DFT results

crystal & symmetry & case & method & remark & result & lab value \\
\hline
Y2Bi2NCl & P3m1 & - & PET-OMat-S (machine-learned potential) & doubtful: it includes the strain energy of another functional's geometry & energy of formation -0.79 eV per atom & - \\
Co$_{3}$MgO$_{4}$ & Amm2 & - & rigid-ion Morse (force field) & not the ground state & bulk modulus 107 GPa & - \\
Co$_{11}$Ti$_{5}$ & P4mm & +1.6% biaxial strain in the (100) plane & MEAM (force field) & - & volume 12.1 Å³ per atom & - \\
ordered Mg$_{0.2}$Zn$_{0.8}$O & R3m & - & rigid-ion Morse (force field) & - & shear modulus (Hill average) 36.23 GPa; Young's modulus (Hill average) 100.3 GPa; elastic constant C11 216.3 GPa; elastic constant C12 118.1 GPa; elastic constant C13 100.4 GPa; elastic constant C33 233.7 GPa & - \\
Ga5N2As3 & Imm2 & - & r2SCAN meta-GGA & - & longest distance from N to its first shell of neighbours 2.137 Å & - \\
tetragonal HfO$_{2}$ & - & - & r2SCAN meta-GGA & without LO-TO splitting & top optical phonon 687 cm⁻¹ & HfO2 (P21/c): highest zone-centre phonon 773 cm⁻¹ (Raman scattering) \\
Cd$_{5}$SSe$_{2}$Te$_{2}$ & Imm2 & - & revPBE & doubtful & density of states within about 0.2 eV of the Fermi level 0.178 states/eV per atom & - \\
Ag2Cu3NiSn2 & Pm & -3.6% biaxial strain in the (001) plane, other dimensions held & PET-OMat-S (machine-learned potential) & - & energy relative to the unstrained cell 30.75 meV/atom; mean in-plane stress, positive in tension -9.595 GPa & - \\